Calculated properties

We ran DFT (PBEsol) on Cs4CdSc2Cl12 (space group R-3m) (sheared by +1.12% between the [11-20] and [1-100] axes) and found that its strain energy per atom is 0.139 meV atom⁻¹ and its τ is 0.135 GPa.
When CaHfNb2O8 (space group I-4m2) is calculated with SCAN+rVV10, the electron effective mass m* is 0.82 mₑ.
When PtPdCuGa (space group P4mm) is calculated with HSEsol, the DOS within ~0.2 eV of EF is 0.208 states/eV per atom and the average Fermi velocity is 10.72 10⁵ m/s.
When HfZrPdS6 (space group P1) (-1% biaxial strain in the (010) plane) is calculated with HSE06+D3, the calculated Eg^dir is 1.597 eV, the strain energy per atom is 2.406 meV atom⁻¹ and the ⟨σ∥⟩ (tension positive) is -1.788 GPa.
When C11H6ClO3P (space group P-1) (external pressure of 1.5 GPa) is calculated with rVV10 (remark: without LO-TO splitting), the highest-frequency Γ mode without LO–TO splitting is 3197 cm⁻¹.
We ran OFR2 on Ta4Sb2AsP (space group P-3m1) and found that its DOS within ~0.2 eV of EF is 0.529 states/eV per atom.
We ran DFT (PBEsol) on Li7Sn (space group P-1) (cell parameters taken from Li7Al) and found that its DOS within ~0.2 eV of EF is 0.322 states/eV per atom, its Hill shear modulus is 10.31 GPa, its Young's modulus E in the Hill approximation is 26.79 GPa, its Hill-averaged Poisson ratio is 0.299, its longitudinal sound velocity vl (polycrystalline) is 4.322 km/s and its aggregate shear-wave velocity VS is 2.312 km/s.
We ran PET-OMat-S (machine-learned potential) on Tm3PbB (space group Pm-3m) and found that its atomic volume is 24.4 A^3/atom.
When TeSO4 (space group C2/c) (external pressure of 8 GPa) is calculated with rev-vdW-DF2, the harmonic average of the effective mass of holes over crystal directions is 1.679 mₑ.
We ran optB86b-vdW on Pt4Cd3Al (space group I4/mmm) and found that its DOS within ~0.2 eV of EF is 0.252 states/eV per atom.
We ran DFT (PBEsol) on SnSiO4 (space group P4_122) (remark: doubtful) and found that its harmonic average of the effective mass of holes over crystal directions is 2.965 mₑ.
When Fe2PdMn6 (space group C2/m) (cell parameters taken from Fe2PdNi6) is calculated with r2SCAN meta-GGA (remark: doubtful), the DOS within ~0.2 eV of EF is 0.732 states/eV per atom, the spin polarisation near the Fermi level is -11.94 % and the largest single-site spin moment (m_max) is 3.279 Bohr magnetons.
When C4H5BrN2O (space group P-1) (external pressure of 2 GPa) is calculated with r²SCAN+D3(BJ) (remark: doubtful), the electron effective mass m* is 2.54 mₑ.
When CsCrS2O8 (space group P-3) is calculated with DFT (PBEsol), the magnetic moment is 0.25 μB/atom. In the lab, it shows a saturation moment per atom of 0.25 μB (powder, 1.8 K, magnetisation against field).
When Ti3GaC (space group Pm-3m) is calculated with HSE06 hybrid DFT, the atomic volume is 14.1 A^3/atom.
When CrFe2Ni9 (space group P4/mmm) is calculated with SevenNet-l3i5 (machine-learned potential), the Hill shear modulus is 80.06 GPa, the Young's modulus E in the Hill approximation is 211.5 GPa, the elastic stiffness c11 is 264.7 GPa, the elastic stiffness c12 is 163.2 GPa, the elastic stiffness c13 is 162.2 GPa and the elastic stiffness c33 is 264.5 GPa.